First-principles data

Fe3Ga in Immm, +2% uniaxial strain along [010] by DFT-r2SCAN -> net magnetic moment μ 1.92 μ_B/atom
S2 Se1 Te1 Zn4 in I-4, no. 82 by PET-MAD-S 1.6 (machine-learned potential) -> V/N 22.4 A^3/atom
C4 Si2 Ta1 W1 in P3m1, no. 156 by DFT (LDA) -> DOS near E$_F$ (about ±0.2 eV) 0.315 states/eV per atom
Zn4Bi2IBr in I-4 by DFT-r2SCAN -> formation enthalpy -0.24 eV/atom
Rh1 Si1 Zr1 in Pnma, no. 62 by PET-OMAD-S (machine-learned potential) -> G$_{Hill}$ 79.81 GPa, Hill Young's modulus E$_H$ 206.9 GPa, Poisson's ratio from the Hill-averaged bulk and shear moduli 0.296, polycrystalline longitudinal sound velocity 5.925 km/s, polycrystalline transverse sound velocity 3.190 km/s, θ$_D$ from elastic constants 423.6 K
tetragonal MnN, +2.4% biaxial strain in the (001) plane, other dimensions held by DFT-PBEsol -> net magnetic moment μ 0.00 μ_B/atom
cooperite (PtS) by M08-HX -> theoretical smallest direct gap 4.662 eV [expt.: optical gap = 0.8 eV (tetragonal, B17, polycrystal)]
Cu2 In1 Sb2 in P-3m1, no. 164 by PET-OMat-S (machine-learned potential) (remark: doubtful: it relaxed to a cell whose proportions differ from the given one's by over 8%) -> incompressibility 47 GPa
tetragonal SrC$_2$, +1% biaxial strain in the (100) plane, other dimensions held by DFT (LDA) -> strain-induced change in total energy 1.481 meV/atom, mean in-plane stress σ$_∥$ (positive = tensile) 1.645 GPa
Pt1 Rh2 V1 in Ama2, no. 40 by PET-OMat-S (machine-learned potential) -> formation enthalpy -0.44 eV/atom
Mo1 N2 Zn1 in P6$_3$mc, no. 186, +1% biaxial strain in the (10-10) plane by DFT-r2SCAN -> lattice constant c 11.52 angstrom, density 7.382 g/cm3, mean nearest-neighbour distance 1.998 angstrom, smallest first-neighbour distance of zinc 1.896 angstrom, longest Zn bond length in the first coordination shell 2.137 angstrom, strain perpendicular to the (10-10) plane -0.554 %
Au1 C1 N1 S1 in R3m, no. 160 by DFT (LDA) -> V/N 19.7 A^3/atom
Fe1 Rb1 Se2 in C2/c, no. 15 by HSE12s -> net magnetic moment μ 0.00 μ_B/atom
PtSBr2 in P21/m, +1% biaxial strain in the (100) plane by TPSS -> theoretical bandgap 1.37 eV
Al1 Ge1 Mn1 in I4mm, no. 107 by PET-OMat-S (machine-learned potential) -> V/N 13.1 A^3/atom [expt.: Al1 Ge1 Mn1 (P4/nmm): volume = 15.15 Å³/atom (diffraction)]
Hf1 Lu1 N1 Zr2 in P4/mmm, no. 123 by DFT-HSE06 -> theoretical bandgap 0.00 eV
Au1 Ca2 Pd1 in Fm-3m, no. 225, -0.5% biaxial strain in the (110) plane by DFT-r2SCAN (remark: without LO-TO splitting) -> ω$_{max}$(Γ) 216 cm-1
La1 Nb1 S4 in C2/c, no. 15 by DFT-PBEsol -> lowest optical-branch frequency at the BZ center (negative for an imaginary mode) 66.01 cm-1
HfTaB4 in Immm by rev-vdW-DF2 -> DOS near E$_F$ (about ±0.2 eV) 0.230 states/eV per atom
Al2 As2 In1 P1 in P3m1, no. 156, +2% uniaxial strain along [0001], other dimensions held by DFT-HSE06 -> theoretical smallest direct gap 1.562 eV
HfZrO4 in Pmmn by DFT-r2SCAN -> V/N 11.2 A^3/atom
Mo1 O5 Sr2 in C2, no. 5, at 6 GPa by PET-OMAD-S (machine-learned potential) -> lowest optical-branch frequency at the BZ center (negative for an imaginary mode) 128.9 cm-1
Hf2 Pt1 S8 Zr1 in C2/m, no. 12 by WC -> theoretical smallest direct gap 0.711 eV
ordered BCl$_{1.5}$I$_{1.5}$ in Pm, no. 6 by evGW0@r2SCAN -> theoretical smallest direct gap 6.488 eV
Rb3WO3F3 in R3 by DFT-HSE06 -> theoretical bandgap 6.16 eV
Ga2 Te3 in I4$_1$md, no. 109, +1.5% biaxial strain in the (001) plane by r2SCAN+D3(BJ) -> theoretical smallest direct gap 1.489 eV
Ag1 Al1 Au1 Y1 in F-43m, no. 216 by DFT-HSE06 -> formation enthalpy -0.57 eV/atom
Y2Mn2CSi2 in C2/m, at 1.5 GPa by DFT-r2SCAN (remark: without LO-TO splitting) -> ω$_{max}$(Γ) 542 cm-1
Mg1 Pb3 S4 in P3m1, no. 156 by DFT-PBEsol -> m$_e$* 0.50 m0
Cl6 Cs1 In1 K1 Sc1 in R3, no. 146 by DFT-PBEsol -> G$_{Hill}$ 4.95 GPa, Hill Young's modulus E$_H$ 13.62 GPa, highest Gamma-point phonon wavenumber of the calculated cell 272.9 cm-1, energy of mixing ΔE$_{mix}$ (reference states: Cs$_2$ScInCl$_6$ and K$_2$ScInCl$_6$, both in space group R-3) 4.468 meV/atom, Poisson's ratio from the Hill-averaged bulk and shear moduli 0.375, polycrystalline longitudinal sound velocity 2.913 km/s
ordered PbSe$_{0.5}$Te$_{0.5}$ in Pmm2, no. 25, +1.6% uniaxial strain along [010] by HISS (remark: without LO-TO splitting) -> ω$_{max}$(Γ) 98 cm-1
Ag2 Ba2 Sc2 Se1 Te5 in Amm2, no. 38 by DFT-r2SCAN -> density 5.987 g/cm3, mean nearest-neighbour distance 2.856 angstrom, cell parameter a 11.03 angstrom, b 4.413 angstrom, lattice constant c 14.79 angstrom, average distance from Se to its 3 nearest neighbors 2.716 angstrom